According to MACE-MPA-0+D3(BJ) (machine-learned potential), monoclinic SnGeSSe3 in P21/m has a cell volume per atom of 23.0 Å3/atom. At the PBEsol level, K6ZnCdH10 in I-42m shows a cell volume per atom of 17.5 Å3/atom. At the r2SCAN+D3(BJ) level, C3H6N8O6 in P-1 (at 1 GPa) shows a cell volume per atom of 9.3 Å3/atom. When C3H6N8O6 (P-1) at ambient pressure is measured, the volume is 10.13 Å³/atom (298 K, diffraction). At the MACE-MPA-0 (machine-learned potential) level, Co2Al2Si in P-3m1 shows a cell volume per atom of 13.0 Å3/atom. At the PET-OMat-S (machine-learned potential) level, hexagonal Hf4PbC2Se in P-6m2 shows a cell volume per atom of 17.1 Å3/atom. At the N12 level, rhombohedral Al5NAs2P2 in R3m shows a cell volume per atom of 18.6 Å3/atom. At the MS0 level, hexagonal Na2AgAuSe2 in P-6m2 shows a cell volume per atom of 22.8 Å3/atom. At the r2SCAN level, rhombohedral Pd3Si4 in R-3m (biaxial ε_∥ = +1.2%, (0001) plane) shows a cell volume per atom of 16.0 Å3/atom. According to PET-MAD-S 1.6 (machine-learned potential), tetragonal Y3Ru2In in P4/mmm (+2% axial strain in the [100] direction) has a cell volume per atom of 21.9 Å3/atom. According to PET-MAD-S 1.6 (machine-learned potential), orthorhombic ScTi2In3 in Cmmm has a cell volume per atom of 20.1 Å3/atom. At the PET-MAD-S 1.6+D3(BJ) (machine-learned potential) level, monoclinic Ag2ZnSnSTe3 in Cm (biaxial ε_∥ = +1%, (001) plane) shows a cell volume per atom of 29.3 Å3/atom. At the SevenNet-l3i5 (machine-learned potential) level, BaSrGe4O6 in Amm2 shows a cell volume per atom of 18.4 Å3/atom. According to rev-vdW-DF2, monoclinic Sn2S3Se in C2/m has a cell volume per atom of 24.4 Å3/atom. According to PET-MAD-S 1.6 (machine-learned potential), monoclinic BaLaAgSe3 in P21/m has a cell volume per atom of 30.3 Å3/atom. According to r2SCAN, ScTa5 in P-62m (at 1 GPa) has a cell volume per atom of 19.0 Å3/atom. At the r2SCAN+SOC level, Li2HfF6 in P-31m shows a cell volume per atom of 10.9 Å3/atom. Experimentally, Li2HfF6 (P-31m) has a volume of 11.06 Å³/atom (293 K, diffraction). According to Stillinger-Weber (force field), monoclinic Cd2Hg3Se2TeS2 in Pm (pressure: 3 GPa) has a cell volume per atom of 26.4 Å3/atom. At the r2SCAN level, PtSeO4 in Cmcm (at 2.5 GPa) shows a cell volume per atom of 11.7 Å3/atom. At the PBEsol level, trigonal InAl3SbAs3 in P3m1 shows a cell volume per atom of 25.7 Å3/atom. According to PBEsol, A15 Cr3Pt (pressure: 2.5 GPa) has a cell volume per atom of 12.2 Å3/atom. In experiments on Cr3Pt (Pm-3n) at ambient pressure, the volume is 13.08 Å³/atom (diffraction). According to SCAN0, tetragonal CdAl2Te4 in P-42m has a cell volume per atom of 32.2 Å3/atom. According to SevenNet-l3i5 (machine-learned potential), tetragonal La3Mg4Y in P4/mmm has a cell volume per atom of 30.3 Å3/atom. According to r2SCAN+rVV10, monoclinic Cs2PdIClBr2 in Pm has a cell volume per atom of 40.6 Å3/atom. According to vdW-DF-cx, tetragonal GaAl4N2P3 in I-4m2 has a cell volume per atom of 16.1 Å3/atom.